Relaxed structures from a DFT study of Bi on Mo's site in MoTe2 (P63/mmc)

They can include metastable forms and reference structures, such as a clean host or a free molecule. Learned potentials proposed many of the starting structures, and made any amorphous part.

A periodic cell (BiMo17Te36, charge +1), relaxed in r2SCAN+rVV10:
54
Lattice="10.6266 0 0 5.3133 9.2029 0 0 0 14.1809" pbc="T T T"
Te 5.362 1.014 1.615
Te 12.409 7.216 1.613
Te 1.978 0.856 1.666
Te 8.698 0.924 1.718
Te 10.592 4.369 1.667
Te 8.927 7.204 1.707
Te 3.432 4.029 1.808
Te 7.072 4.103 1.775
Te 5.313 7.13 1.769
Mo 3.73 1.892 3.544
Mo 6.93 2.01 3.543
Bi 10.691 2.1 3.544
Mo 5.258 5.078 3.544
Mo 8.824 5.227 3.546
Mo 12.363 5.363 3.542
Mo 7.155 8.091 3.54
Mo 14.067 8.054 3.544
Mo 10.726 8.245 3.543
Te 3.432 4.029 5.279
Te 7.072 4.102 5.313
Te 5.315 7.131 5.316
Te 1.98 0.853 5.417
Te 8.698 0.925 5.37
Te 10.593 4.367 5.421
Te 8.926 7.206 5.378
Te 5.364 1.011 5.471
Te 12.409 7.215 5.473
Te 3.542 2.043 8.84
Te 7.086 2.046 8.839
Te 10.626 2.043 8.833
Te 5.305 5.106 8.833
Te 8.848 5.111 8.839
Te 12.396 5.112 8.84
Te 7.08 8.174 8.843
Te 10.626 8.181 8.85
Te 14.173 8.182 8.84
Mo 1.773 1.022 10.631
Mo 5.319 1.032 10.631
Mo 8.861 1.027 10.63
Mo 3.542 4.091 10.63
Mo 7.08 4.093 10.631
Mo 10.625 4.095 10.63
Mo 5.313 7.153 10.631
Mo 8.854 7.158 10.631
Mo 12.407 7.161 10.631
Te 3.54 2.044 12.421
Te 7.088 2.047 12.422
Te 10.625 2.046 12.427
Te 5.305 5.108 12.428
Te 8.848 5.112 12.419
Te 12.396 5.113 12.42
Te 7.08 8.175 12.422
Te 10.627 8.18 12.414
Te 14.173 8.181 12.422

A periodic cell (BiMo17Te36, charge +1, atomic moments summing to 1.8 μB), relaxed in r2SCAN+rVV10:
54
Lattice="10.6266 0 0 5.3133 9.2029 0 0 0 14.1809" pbc="T T T"
Te 1.969 0.853 1.659
Te 8.703 0.929 1.708
Te 5.332 1.008 1.656
Te 10.581 4.359 1.659
Te 8.902 7.192 1.672
Te 12.391 7.191 1.661
Te 3.494 4.063 1.787
Te 7.088 4.088 1.768
Te 5.311 7.151 1.762
Mo 3.674 1.959 3.543
Mo 6.95 2.005 3.543
Bi 10.752 2.135 3.542
Mo 5.306 5.106 3.543
Mo 8.815 5.261 3.544
Mo 12.389 5.275 3.543
Mo 7.177 8.069 3.541
Mo 14.081 8.08 3.542
Mo 10.657 8.209 3.542
Te 3.495 4.064 5.299
Te 7.088 4.087 5.318
Te 5.312 7.152 5.323
Te 1.97 0.851 5.423
Te 8.702 0.93 5.377
Te 5.332 1.007 5.43
Te 10.582 4.355 5.427
Te 8.902 7.192 5.412
Te 12.391 7.191 5.423
Te 3.539 2.043 8.841
Te 7.083 2.042 8.838
Te 10.624 2.042 8.834
Te 5.308 5.108 8.835
Te 8.85 5.11 8.841
Te 12.397 5.11 8.84
Te 7.078 8.176 8.846
Te 10.625 8.18 8.848
Te 14.168 8.18 8.84
Mo 1.772 1.025 10.632
Mo 5.315 1.03 10.631
Mo 8.857 1.025 10.632
Mo 3.543 4.092 10.631
Mo 7.081 4.091 10.63
Mo 10.627 4.093 10.63
Mo 5.312 7.155 10.633
Mo 8.854 7.159 10.632
Mo 12.404 7.159 10.633
Te 3.539 2.045 12.423
Te 7.084 2.044 12.424
Te 10.623 2.045 12.428
Te 5.308 5.108 12.427
Te 8.848 5.11 12.417
Te 12.396 5.111 12.421
Te 7.079 8.177 12.421
Te 10.625 8.179 12.416
Te 14.167 8.18 12.424

A periodic cell (BiMo17Te36, charge -1), relaxed in r2SCAN+rVV10:
54
Lattice="10.6266 0 0 5.3133 9.2029 0 0 0 14.1809" pbc="T T T"
Te 1.981 0.821 1.583
Te 10.56 4.383 1.588
Te 5.317 1.016 1.669
Te 8.895 7.188 1.72
Te 12.389 7.181 1.683
Te 8.771 0.972 1.783
Te 3.471 4.053 1.778
Te 7.079 4.089 1.777
Te 5.307 7.142 1.775
Mo 3.621 1.956 3.542
Mo 6.951 2.007 3.541
Bi 10.993 2.262 3.543
Mo 5.277 5.084 3.543
Mo 8.833 5.219 3.544
Mo 12.351 5.223 3.542
Mo 7.154 8.1 3.541
Mo 14.087 8.087 3.545
Mo 10.656 8.214 3.542
Te 8.771 0.97 5.304
Te 3.471 4.053 5.307
Te 7.079 4.087 5.307
Te 5.308 7.14 5.312
Te 5.319 1.015 5.416
Te 8.895 7.188 5.364
Te 12.389 7.179 5.402
Te 1.987 0.819 5.498
Te 10.558 4.379 5.501
Te 3.539 2.044 8.842
Te 7.08 2.038 8.834
Te 10.62 2.041 8.835
Te 5.305 5.107 8.83
Te 8.841 5.109 8.841
Te 12.394 5.109 8.84
Te 7.072 8.168 8.842
Te 10.617 8.178 8.84
Te 14.163 8.181 8.831
Mo 1.77 1.018 10.631
Mo 5.313 1.025 10.634
Mo 8.852 1.022 10.631
Mo 3.541 4.091 10.631
Mo 7.075 4.085 10.631
Mo 10.621 4.094 10.632
Mo 5.303 7.153 10.632
Mo 8.848 7.156 10.632
Mo 12.398 7.159 10.629
Te 3.536 2.043 12.423
Te 7.082 2.038 12.432
Te 10.62 2.042 12.427
Te 5.305 5.107 12.433
Te 8.839 5.109 12.421
Te 12.396 5.111 12.42
Te 7.073 8.17 12.422
Te 10.621 8.174 12.422
Te 14.161 8.18 12.429

A periodic cell (BiMo17Te36, charge -1, atomic moments summing to 1.7 μB), relaxed in r2SCAN+rVV10:
54
Lattice="10.6266 0 0 5.3133 9.2029 0 0 0 14.1809" pbc="T T T"
Te 1.967 0.855 1.584
Te 10.585 4.353 1.586
Te 8.707 0.935 1.695
Te 5.302 1.016 1.684
Te 8.893 7.187 1.708
Te 12.381 7.163 1.693
Te 3.515 4.076 1.762
Te 7.101 4.083 1.78
Te 5.311 7.168 1.78
Mo 3.61 2.01 3.542
Mo 6.947 2.001 3.542
Bi 10.877 2.199 3.542
Mo 5.297 5.099 3.543
Mo 8.86 5.231 3.542
Mo 12.399 5.188 3.543
Mo 7.179 8.119 3.544
Mo 14.067 8.086 3.543
Mo 10.648 8.204 3.542
Te 3.515 4.076 5.323
Te 7.102 4.082 5.304
Te 5.311 7.168 5.307
Te 8.705 0.937 5.389
Te 5.302 1.014 5.399
Te 8.896 7.183 5.377
Te 12.381 7.161 5.392
Te 1.969 0.855 5.499
Te 10.584 4.349 5.501
Te 3.54 2.046 8.844
Te 7.079 2.041 8.836
Te 10.62 2.041 8.835
Te 5.309 5.111 8.829
Te 8.845 5.11 8.841
Te 12.397 5.109 8.84
Te 7.075 8.171 8.842
Te 10.62 8.181 8.839
Te 14.165 8.179 8.834
Mo 1.77 1.021 10.631
Mo 5.313 1.026 10.635
Mo 8.851 1.021 10.632
Mo 3.546 4.094 10.632
Mo 7.077 4.089 10.63
Mo 10.624 4.093 10.631
Mo 5.307 7.153 10.633
Mo 8.852 7.158 10.631
Mo 12.399 7.159 10.628
Te 3.537 2.046 12.423
Te 7.081 2.042 12.431
Te 10.621 2.042 12.427
Te 5.31 5.109 12.435
Te 8.843 5.11 12.42
Te 12.398 5.111 12.419
Te 7.078 8.172 12.421
Te 10.623 8.175 12.422
Te 14.162 8.177 12.428

A periodic cell (BiMo17Te36, charge -3), relaxed in r2SCAN+rVV10:
54
Lattice="10.6266 0 0 5.3133 9.2029 0 0 0 14.1809" pbc="T T T"
Te 1.951 0.899 1.632
Te 8.651 0.893 1.575
Te 10.628 4.293 1.635
Te 5.325 0.996 1.685
Te 8.875 7.159 1.73
Te 12.394 7.173 1.699
Te 3.503 4.053 1.781
Te 7.096 4.075 1.78
Te 5.313 7.15 1.787
Mo 3.657 1.971 3.545
Mo 6.982 1.998 3.54
Bi 10.59 2.017 3.545
Mo 5.29 5.08 3.545
Mo 8.861 5.188 3.545
Mo 12.397 5.223 3.544
Mo 7.158 8.117 3.545
Mo 10.645 8.185 3.545
Mo 14.096 8.102 3.55
Te 3.503 4.054 5.308
Te 7.097 4.072 5.303
Te 5.315 7.146 5.311
Te 5.333 0.994 5.403
Te 8.876 7.157 5.36
Te 12.392 7.165 5.393
Te 1.957 0.896 5.457
Te 8.651 0.893 5.516
Te 10.627 4.287 5.456
Te 3.544 2.033 8.841
Te 7.081 2.034 8.845
Te 10.627 2.034 8.838
Te 5.312 5.099 8.82
Te 8.85 5.099 8.84
Te 12.399 5.097 8.839
Te 7.078 8.158 8.837
Te 10.623 8.171 8.838
Te 14.173 8.165 8.836
Mo 1.776 1.006 10.633
Mo 5.313 1.013 10.641
Mo 8.859 1.011 10.636
Mo 3.553 4.082 10.636
Mo 7.075 4.085 10.636
Mo 10.627 4.084 10.639
Mo 5.315 7.132 10.637
Mo 8.855 7.145 10.636
Mo 12.401 7.146 10.631
Te 3.539 2.032 12.434
Te 7.085 2.034 12.435
Te 10.628 2.031 12.433
Te 8.846 5.099 12.434
Te 12.402 5.101 12.429
Te 7.081 8.162 12.432
Te 10.627 8.162 12.434
Te 14.17 8.163 12.428
Te 5.313 5.096 12.453

A periodic cell (BiMo17Te36, charge -2, atomic moments summing to 0.8 μB), relaxed in r2SCAN+rVV10:
54
Lattice="10.6266 0 0 5.3133 9.2029 0 0 0 14.1809" pbc="T T T"
Te 1.976 0.857 1.567
Te 10.588 4.361 1.57
Te 5.314 1.018 1.677
Te 8.734 0.952 1.719
Te 8.899 7.192 1.708
Te 12.392 7.178 1.695
Te 3.499 4.069 1.788
Te 7.1 4.087 1.781
Te 5.316 7.163 1.781
Mo 3.618 1.968 3.542
Mo 6.959 2.007 3.54
Bi 10.914 2.219 3.542
Mo 5.302 5.101 3.543
Mo 8.858 5.237 3.543
Mo 12.359 5.211 3.542
Mo 7.181 8.112 3.543
Mo 14.09 8.095 3.547
Mo 10.657 8.216 3.543
Te 3.498 4.069 5.297
Te 7.101 4.086 5.302
Te 5.317 7.162 5.309
Te 5.318 1.017 5.407
Te 8.734 0.952 5.367
Te 8.9 7.189 5.378
Te 12.39 7.173 5.392
Te 1.98 0.857 5.515
Te 10.586 4.357 5.518
Te 3.546 2.049 8.841
Te 7.085 2.043 8.835
Te 10.627 2.047 8.836
Te 5.313 5.113 8.826
Te 8.848 5.114 8.84
Te 12.401 5.113 8.837
Te 7.079 8.173 8.839
Te 10.625 8.185 8.838
Te 14.171 8.184 8.829
Mo 1.778 1.022 10.63
Mo 5.318 1.03 10.636
Mo 8.857 1.025 10.631
Mo 3.55 4.096 10.632
Mo 7.082 4.091 10.631
Mo 10.628 4.101 10.633
Mo 5.312 7.156 10.633
Mo 8.855 7.161 10.631
Mo 12.405 7.163 10.627
Te 3.542 2.049 12.426
Te 7.089 2.043 12.434
Te 10.627 2.046 12.427
Te 5.314 5.111 12.438
Te 8.846 5.114 12.423
Te 12.404 5.116 12.422
Te 7.081 8.175 12.423
Te 10.629 8.178 12.425
Te 14.169 8.182 12.429

A periodic cell (BiMo17Te36, atomic moments summing to 0.9 μB), relaxed in r2SCAN+rVV10:
54
Lattice="10.6266 0 0 5.3133 9.2029 0 0 0 14.1809" pbc="T T T"
Te 1.978 0.827 1.593
Te 10.562 4.375 1.606
Te 5.305 1.016 1.672
Te 8.898 7.19 1.706
Te 12.382 7.164 1.677
Te 8.739 0.952 1.759
Te 3.497 4.067 1.753
Te 7.091 4.085 1.778
Te 5.309 7.156 1.777
Mo 3.617 2.004 3.542
Mo 6.934 1.995 3.543
Bi 10.958 2.236 3.543
Mo 5.285 5.089 3.543
Mo 8.843 5.236 3.544
Mo 12.4 5.202 3.543
Mo 7.176 8.107 3.542
Mo 14.059 8.075 3.541
Mo 10.652 8.206 3.543
Te 8.737 0.956 5.324
Te 3.497 4.068 5.332
Te 7.09 4.083 5.308
Te 5.309 7.157 5.309
Te 5.303 1.016 5.413
Te 8.899 7.189 5.38
Te 12.383 7.167 5.408
Te 1.982 0.825 5.488
Te 10.563 4.372 5.484
Te 3.538 2.045 8.844
Te 7.079 2.038 8.834
Te 10.619 2.04 8.835
Te 5.308 5.109 8.833
Te 8.843 5.109 8.842
Te 12.395 5.109 8.842
Te 7.073 8.171 8.844
Te 10.618 8.178 8.843
Te 14.163 8.179 8.835
Mo 1.768 1.021 10.631
Mo 5.313 1.026 10.632
Mo 8.851 1.021 10.631
Mo 3.543 4.093 10.631
Mo 7.077 4.086 10.63
Mo 10.623 4.091 10.63
Mo 5.305 7.154 10.633
Mo 8.85 7.157 10.631
Mo 12.398 7.159 10.63
Te 3.536 2.045 12.421
Te 7.08 2.039 12.429
Te 10.619 2.042 12.427
Te 5.309 5.108 12.43
Te 8.842 5.108 12.418
Te 12.395 5.11 12.419
Te 7.075 8.173 12.42
Te 10.621 8.175 12.42
Te 14.161 8.178 12.429

A periodic cell (BiMo17Te36, atomic moments summing to 2.5 μB), relaxed in r2SCAN+rVV10:
54
Lattice="10.6266 0 0 5.3133 9.2029 0 0 0 14.1809" pbc="T T T"
Te 1.966 0.879 1.645
Te 8.68 0.918 1.65
Te 10.602 4.342 1.641
Te 5.329 1.006 1.668
Te 8.892 7.186 1.68
Te 12.389 7.192 1.675
Te 3.506 4.072 1.782
Te 7.095 4.086 1.772
Te 5.314 7.159 1.768
Mo 3.669 1.975 3.542
Mo 6.962 2.005 3.541
Bi 10.687 2.099 3.542
Mo 5.306 5.106 3.543
Mo 8.829 5.25 3.542
Mo 12.396 5.261 3.541
Mo 7.177 8.082 3.542
Mo 14.085 8.092 3.543
Mo 10.65 8.206 3.541
Te 3.504 4.071 5.302
Te 7.096 4.085 5.313
Te 5.315 7.159 5.319
Te 1.968 0.877 5.438
Te 8.679 0.918 5.434
Te 5.331 1.005 5.415
Te 10.604 4.339 5.444
Te 8.893 7.185 5.404
Te 12.389 7.19 5.408
Te 3.542 2.045 8.842
Te 7.082 2.045 8.841
Te 10.625 2.044 8.835
Te 5.309 5.11 8.832
Te 8.85 5.112 8.841
Te 12.398 5.111 8.84
Te 7.079 8.175 8.844
Te 10.625 8.182 8.845
Te 14.17 8.178 8.84
Mo 1.773 1.024 10.632
Mo 5.316 1.028 10.633
Mo 8.858 1.025 10.632
Mo 3.546 4.094 10.632
Mo 7.08 4.095 10.631
Mo 10.628 4.094 10.632
Mo 5.314 7.153 10.634
Mo 8.856 7.16 10.632
Mo 12.402 7.16 10.631
Te 3.541 2.046 12.424
Te 7.085 2.046 12.424
Te 10.625 2.045 12.428
Te 5.31 5.109 12.433
Te 8.849 5.111 12.42
Te 12.399 5.112 12.422
Te 7.081 8.176 12.423
Te 10.627 8.178 12.42
Te 14.169 8.178 12.423

A periodic cell (BiMo17Te36, charge -1, atomic moments summing to 1.6 μB), relaxed in r2SCAN+rVV10:
54
Lattice="10.6266 0 0 5.3133 9.2029 0 0 0 14.1809" pbc="T T T"
Te 10.617 4.351 1.624
Te 1.965 0.889 1.658
Te 8.687 0.915 1.673
Te 5.342 1.01 1.655
Te 8.901 7.192 1.728
Te 12.4 7.198 1.683
Te 3.483 4.051 1.813
Te 7.102 4.086 1.788
Te 5.32 7.141 1.779
Mo 3.693 1.928 3.554
Mo 6.957 2.002 3.551
Bi 10.659 2.115 3.558
Mo 5.298 5.089 3.552
Mo 8.862 5.222 3.553
Mo 12.364 5.278 3.552
Mo 7.154 8.109 3.551
Mo 14.107 8.088 3.554
Mo 10.681 8.235 3.553
Te 3.484 4.052 5.293
Te 7.102 4.085 5.315
Te 5.321 7.139 5.325
Te 1.968 0.885 5.448
Te 8.684 0.913 5.436
Te 8.901 7.19 5.378
Te 12.399 7.194 5.423
Te 5.345 1.008 5.451
Te 10.617 4.349 5.484
Te 10.622 2.046 8.849
Te 5.307 5.111 8.843
Te 3.54 2.047 8.855
Te 7.08 2.048 8.854
Te 8.846 5.114 8.853
Te 12.396 5.114 8.853
Te 7.077 8.175 8.852
Te 10.621 8.184 8.854
Te 14.168 8.181 8.851
Mo 1.771 1.023 10.644
Mo 5.313 1.029 10.648
Mo 8.855 1.026 10.645
Mo 3.544 4.095 10.646
Mo 7.077 4.096 10.646
Mo 10.624 4.097 10.646
Mo 5.312 7.154 10.646
Mo 8.852 7.161 10.645
Mo 12.399 7.162 10.643
Te 3.537 2.046 12.439
Te 7.083 2.047 12.441
Te 10.622 2.045 12.441
Te 5.307 5.11 12.449
Te 8.845 5.114 12.437
Te 12.397 5.115 12.435
Te 7.078 8.176 12.439
Te 10.623 8.178 12.436
Te 14.167 8.179 12.437

A periodic cell (BiMo17Te36, charge -2, atomic moments summing to 0.8 μB), relaxed in r2SCAN+rVV10:
54
Lattice="10.6266 0 0 5.3133 9.2029 0 0 0 14.1809" pbc="T T T"
Te 8.64 0.863 1.529
Te 10.644 4.309 1.634
Te 1.925 0.924 1.691
Te 5.346 0.997 1.671
Te 8.878 7.167 1.725
Te 12.395 7.186 1.693
Te 3.496 4.042 1.79
Te 7.107 4.067 1.784
Te 5.315 7.136 1.785
Mo 3.688 1.941 3.546
Mo 7.011 1.978 3.542
Bi 10.434 2.045 3.543
Mo 5.291 5.064 3.545
Mo 8.867 5.19 3.545
Mo 12.391 5.251 3.545
Mo 7.151 8.107 3.545
Mo 14.1 8.107 3.548
Mo 10.652 8.201 3.546
Te 3.495 4.044 5.301
Te 7.108 4.065 5.302
Te 5.316 7.135 5.308
Te 1.927 0.923 5.396
Te 5.352 0.995 5.419
Te 8.878 7.164 5.365
Te 12.393 7.18 5.4
Te 10.645 4.304 5.457
Te 8.641 0.863 5.56
Te 3.546 2.03 8.84
Te 7.084 2.036 8.847
Te 10.629 2.032 8.839
Te 5.313 5.096 8.827
Te 8.853 5.099 8.84
Te 12.401 5.098 8.84
Te 7.083 8.163 8.837
Te 10.627 8.169 8.841
Te 14.176 8.161 8.841
Mo 1.778 1.007 10.634
Mo 5.317 1.013 10.639
Mo 8.861 1.009 10.636
Mo 3.551 4.077 10.636
Mo 7.081 4.084 10.636
Mo 10.63 4.083 10.637
Mo 5.321 7.135 10.636
Mo 8.857 7.147 10.635
Mo 12.404 7.146 10.634
Te 3.542 2.028 12.435
Te 7.087 2.035 12.43
Te 10.63 2.031 12.432
Te 5.313 5.095 12.445
Te 8.851 5.1 12.431
Te 12.404 5.099 12.428
Te 7.085 8.164 12.435
Te 10.629 8.162 12.431
Te 14.176 8.159 12.425

A periodic cell (BiMo37Te76, charge +1, atomic moments summing to 1.8 μB), relaxed in r2SCAN+rVV10:
114
Lattice="-12.3977 -9.2029 0 -14.1688 6.1353 0 -7.0844 0 -14.1809" pbc="T T T"
Te -17.47 -8.34 -12.478
Te -19.502 -4.831 -12.477
Te -28.243 -2.095 -12.478
Te -10.729 -2.125 -12.477
Te -17.711 -1.953 -12.479
Te -21.287 -1.937 -12.473
Te -9.122 0.869 -12.481
Te -15.956 1.011 -12.454
Te -12.51 0.978 -12.479
Te -17.644 4.014 -12.478
Te -26.552 -5.134 -12.428
Te -23.018 -5.13 -12.41
Te -15.975 -5.139 -12.407
Te -24.775 -2.054 -12.444
Te -14.207 -2.077 -12.428
Te -26.597 0.983 -12.441
Te -23.06 1.045 -12.443
Te -19.504 1.045 -12.425
Te -21.274 4.106 -12.407
Bi -19.492 -7.168 -10.634
Mo -15.767 -7.229 -10.635
Mo -28.33 -4.116 -10.635
Mo -24.789 -4.091 -10.637
Mo -14.185 -4.123 -10.635
Mo -21.31 -3.909 -10.637
Mo -17.684 -3.916 -10.635
Mo -9.016 -1.159 -10.635
Mo -26.541 -1.059 -10.636
Mo -23.038 -0.981 -10.636
Mo -19.492 -1.006 -10.635
Mo -15.965 -1.005 -10.636
Mo -12.436 -1.042 -10.636
Mo -24.853 2.019 -10.635
Mo -17.695 2.029 -10.635
Mo -14.206 2.012 -10.636
Mo -10.818 1.982 -10.636
Mo -21.291 2.051 -10.635
Mo -19.36 4.972 -10.634
Te -23.018 -5.129 -8.865
Te -15.973 -5.138 -8.863
Te -21.274 4.106 -8.862
Te -17.469 -8.339 -8.791
Te -12.428 -5.154 -8.829
Te -19.502 -4.83 -8.793
Te -28.241 -2.096 -8.793
Te -24.774 -2.055 -8.83
Te -14.206 -2.076 -8.844
Te -10.729 -2.126 -8.794
Te -17.71 -1.952 -8.791
Te -21.289 -1.938 -8.798
Te -9.123 0.869 -8.789
Te -23.059 1.045 -8.828
Te -19.505 1.044 -8.845
Te -15.956 1.01 -8.818
Te -12.511 0.977 -8.792
Te -17.643 4.013 -8.791
Te -14.154 4.07 -8.844
Te -19.478 -7.156 -5.363
Te -10.633 2.047 -5.351
Te -15.926 -7.155 -5.338
Te -12.393 -7.157 -5.323
Te -24.796 -4.084 -5.337
Te -21.257 -4.081 -5.348
Te -17.701 -4.083 -5.347
Te -14.163 -4.09 -5.335
Te -10.629 -4.096 -5.332
Te -23.029 -1.02 -5.331
Te -19.481 -1.018 -5.341
Te -15.934 -1.019 -5.338
Te -12.399 -1.024 -5.34
Te -8.857 -1.029 -5.349
Te -5.309 -1.028 -5.346
Te -21.256 2.043 -5.343
Te -17.711 2.045 -5.339
Te -14.171 2.052 -5.339
Te -15.936 5.117 -5.332
Mo -19.479 -5.109 -3.561
Mo -7.084 -2.047 -3.55
Mo -8.854 1.023 -3.563
Mo -5.312 1.023 -3.557
Mo -14.167 -8.181 -3.53
Mo -23.022 -5.113 -3.55
Mo -15.938 -5.109 -3.543
Mo -12.397 -5.111 -3.529
Mo -8.854 -5.111 -3.538
Mo -24.791 -2.046 -3.529
Mo -21.25 -2.042 -3.544
Mo -17.709 -2.042 -3.546
Mo -14.168 -2.044 -3.541
Mo -10.626 -2.044 -3.545
Mo -19.483 1.025 -3.544
Mo -15.938 1.026 -3.542
Mo -12.399 1.024 -3.548
Mo -17.71 4.09 -3.543
Mo -14.166 4.091 -3.539
Te -21.247 -4.093 -1.758
Te -17.714 -4.09 -1.753
Te -8.851 -1.016 -1.758
Te -5.316 -1.019 -1.756
Te -10.621 2.042 -1.759
Te -7.085 2.049 -1.767
Te -15.949 -7.155 -1.748
Te -12.395 -7.158 -1.728
Te -24.787 -4.099 -1.742
Te -14.174 -4.085 -1.741
Te -10.622 -4.083 -1.741
Te -7.082 -4.086 -1.745
Te -23.015 -1.02 -1.739
Te -19.478 -1.02 -1.749
Te -15.941 -1.019 -1.747
Te -12.396 -1.018 -1.75
Te -17.712 2.045 -1.748
Te -14.166 2.046 -1.744
Te -15.941 5.107 -1.74

A periodic cell (BiMo37Te76, charge -1, atomic moments summing to 1.7 μB), relaxed in r2SCAN+rVV10:
114
Lattice="-12.3977 -9.2029 0 -14.1688 6.1353 0 -7.0844 0 -14.1809" pbc="T T T"
Te -19.519 -4.795 -12.559
Te -31.619 -2.227 -12.563
Te -10.706 -2.09 -12.477
Te -21.273 -1.907 -12.465
Te -9.036 0.922 -12.46
Te -15.929 1.015 -12.453
Te -12.474 0.981 -12.477
Te -17.606 4.022 -12.47
Te -26.513 -5.127 -12.436
Te -22.973 -5.125 -12.385
Te -15.958 -5.124 -12.423
Te -28.26 -2.068 -12.437
Te -14.191 -2.069 -12.427
Te -24.76 -2.04 -12.444
Te -17.702 -1.978 -12.44
Te -26.582 1.004 -12.436
Te -23.04 1.077 -12.436
Te -19.478 1.071 -12.436
Te -21.245 4.147 -12.384
Mo -15.831 -7.175 -10.635
Bi -19.244 -7.021 -10.635
Mo -28.285 -4.126 -10.637
Mo -24.769 -4.077 -10.637
Mo -14.18 -4.115 -10.634
Mo -17.675 -3.991 -10.635
Mo -21.257 -3.881 -10.635
Mo -9.007 -1.128 -10.636
Mo -26.513 -1.038 -10.636
Mo -23.033 -0.957 -10.635
Mo -19.488 -0.96 -10.635
Mo -15.937 -0.994 -10.636
Mo -12.421 -1.036 -10.635
Mo -24.836 2.048 -10.635
Mo -17.67 2.03 -10.636
Mo -14.178 2.026 -10.636
Mo -10.793 1.973 -10.637
Mo -21.257 2.069 -10.635
Mo -19.307 5.015 -10.636
Te -22.974 -5.126 -8.889
Te -21.245 4.148 -8.888
Te -15.959 -5.125 -8.846
Te -12.412 -5.133 -8.833
Te -28.259 -2.071 -8.836
Te -14.192 -2.068 -8.843
Te -10.705 -2.09 -8.794
Te -24.76 -2.043 -8.827
Te -17.703 -1.977 -8.831
Te -21.273 -1.906 -8.804
Te -9.037 0.921 -8.811
Te -15.929 1.015 -8.82
Te -12.473 0.983 -8.795
Te -23.04 1.076 -8.834
Te -19.478 1.072 -8.835
Te -17.605 4.022 -8.803
Te -14.116 4.077 -8.837
Te -17.45 -8.364 -8.709
Te -19.519 -4.796 -8.709
Te -19.48 -7.157 -5.357
Te -8.855 -1.029 -5.352
Te -10.632 2.047 -5.353
Te -15.929 -7.154 -5.338
Te -12.397 -7.159 -5.329
Te -24.795 -4.089 -5.341
Te -21.26 -4.084 -5.345
Te -17.703 -4.086 -5.345
Te -14.167 -4.089 -5.34
Te -10.632 -4.094 -5.34
Te -23.029 -1.022 -5.339
Te -19.481 -1.021 -5.345
Te -15.938 -1.021 -5.342
Te -12.4 -1.024 -5.343
Te -5.311 -1.03 -5.343
Te -21.254 2.045 -5.349
Te -17.712 2.044 -5.341
Te -14.172 2.048 -5.343
Te -15.939 5.117 -5.339
Mo -19.481 -5.109 -3.556
Mo -8.857 1.02 -3.56
Mo -5.311 1.023 -3.554
Mo -14.169 -8.182 -3.533
Mo -23.024 -5.115 -3.547
Mo -15.939 -5.109 -3.543
Mo -12.399 -5.111 -3.535
Mo -8.852 -5.11 -3.548
Mo -24.793 -2.047 -3.535
Mo -21.252 -2.042 -3.546
Mo -17.71 -2.043 -3.546
Mo -14.17 -2.043 -3.543
Mo -10.626 -2.044 -3.548
Mo -7.086 -2.049 -3.547
Mo -19.484 1.023 -3.547
Mo -15.94 1.024 -3.545
Mo -12.4 1.024 -3.549
Mo -17.709 4.089 -3.544
Mo -14.17 4.09 -3.546
Te -21.25 -4.091 -1.753
Te -8.854 -1.019 -1.755
Te -5.316 -1.021 -1.753
Te -10.624 2.04 -1.757
Te -7.087 2.046 -1.763
Te -15.947 -7.155 -1.744
Te -12.396 -7.158 -1.734
Te -24.794 -4.1 -1.747
Te -17.713 -4.092 -1.749
Te -14.175 -4.085 -1.744
Te -10.619 -4.086 -1.748
Te -7.084 -4.09 -1.746
Te -23.019 -1.016 -1.747
Te -19.481 -1.021 -1.749
Te -15.942 -1.019 -1.748
Te -12.396 -1.02 -1.75
Te -17.713 2.044 -1.749
Te -14.168 2.046 -1.746
Te -15.94 5.107 -1.74
